Crystal, Symmetry, Theory, Remark, Computed Eg^dir [eV], experiment
orthorhombic LaInO3, -, BLYP, -, 2.53, -
rhombohedral K3B6O10Cl, No. 160, PBE+D3, -, 5.47, -
spinel CoCr2O4, No. 227, HSE06+D3, D3 may have made this false, 3.90, "band gap = 2.5 eV (single crystal, 10 K, optical conductivity onset from reflectivity)"
orthorhombic PdS2, -, r²SCAN0, -, 2.98, -